First-principles data

Crystal; Symmetry; Case; Method; Result; expt.
LaAg2Al3; P6/mmm; -; HSE06; average volume per atom 20.0 A^3/atom; -
InCsO2; R-3m; -; r2SCAN+D4; largest normal-mode wavenumber at the simulation cell's Brillouin-zone center 466.4 cm-1; -
NiMg; P4/mmm; -; PET-OMat-S (machine-learned potential); E_f -0.15 eV atom⁻¹; -
BeLiAs; P4/nmm; (100) plane strained biaxially by +1.5%; PBEsol; average volume per atom 14.6 A^3/atom; unstrained BeLiAs (P4/nmm): volume 14.57 Å³/atom (diffraction)